Computed values

LDA predicts that GaB₃N₃As in Pmm2 has a calculated band gap of 0.0 eV.
r²SCAN predicts that Rb3CdNi2F9 in P4/mmm has a magnetic moment per atom of 0.0 Bohr magnetons per atom.
r²SCAN predicts that K₂Ti₇Mn₂O₁₉ in C2/m has a highest spin magnetic moment among all atomic sites of 2.890 Bohr magnetons.
LDA predicts that Hf₄Ta₃ in Imm2 has a unit cell dimension a of 2.872 Å, a cell parameter along the b axis of 4.644 Å, a cell length c of 20.15 Å, a ρ of 15.53 g cm⁻³, an average nearest-neighbor distance of 2.818 Å and a minimum distance from Hf to its nearest neighbors of 2.797 Å.
PET-OMAD-S (machine-learned potential) gives HfTi2ZrSi4 in Pmmm a formation enthalpy of -0.6 eV atom⁻¹.
r²SCAN predicts that ordered RbCaAs₀.₅Sb₀.₅ in P4mm (+1% biaxial strain in the (001) plane) has a calculated direct band gap of 2.056 eV.
GW (G₀W₀@PBE) gives LaYO₃ in P3m1 (+2% biaxial strain in the (0001) plane) a calculated band gap of 5.5 eV.
PET-OMAD-S (machine-learned potential) gives ordered HfSnS₃.₅Te₀.₅ in Cm a shear modulus (VRH average) of 22.08 GPa, a Hill-averaged Young's modulus of 55.57 GPa, a ν_VRH of 0.259, a polycrystalline longitudinal sound velocity of 3.507 km/s, an isotropic aggregate V_S of 2.001 km/s and a θ_D from elastic constants of 230.3 K.
GGA-PBEsol gives Ca3Hf3Cd2C2 in P-4m2 (-3% biaxial strain in the (001) plane) a calculated band gap of 0.0 eV.
GGA-PBE predicts that T′-Pr₂CuO₄ in I4/mmm (+1% biaxial strain in the (001) plane) has a unit cell dimension a of 4.010 Å, a cell length c of 11.86 Å, a ρ of 7.128 g cm⁻³, an average nearest-neighbor distance of 2.204 Å, a minimum distance from Cu to its nearest neighbors of 2.005 Å and a maximum first-shell bond length around copper of 2.005 Å. Experiment gives unstrained Pr2CuO4 (I4/mmm) a = 3.961, c = 12.22 Å (298 K, powder XRD).
r2SCAN+rVV10 predicts that β-H₂CoO₂ (+1.6% biaxial strain in the (0001) plane, other dimensions held) (remark: doubtful: the average over energy may be far from the value at the Fermi level itself, and can even change the other way) has a DOS near E_F (about ±0.2 eV) of 1.054 states/eV per atom.
r²SCAN predicts that ordered MnSe₀.₅Te₀.₅ in P2/m has an average volume per atom of 22 A^3/atom.
GGA-PBE predicts that Cd4ZnTe5 in Imm2 (-4.5% biaxial strain in the (001) plane) has a calculated direct band gap of 0.572 eV. In experiments on unstrained Cd4ZnTe5 (alloy, F-43m), the band gap is 1.57 eV (300 K, optical transmission cut-on).
PBE+D3(BJ) predicts that ordered In₀.₇₅Ga₀.₂₅Se₀.₇₅S₀.₂₅ in P3m1 (-4.5% biaxial strain in the (0001) plane) has an out-of-plane strain normal to (0001) of 2.570 %.
SevenNet-l3i5 (machine-learned potential) predicts that Na3B2Ta2NbO12 in Amm2 has a formation enthalpy of -2.5 eV atom⁻¹.
PW91 gives high-temperature clinoenstatite (MgSiO3) in C2/c (+3% biaxial strain in the (001) plane) an average volume per atom of 12 A^3/atom. Experiment gives unstrained MgSiO3 (Pbca) a volume of 10.40 Å³/atom (diffraction).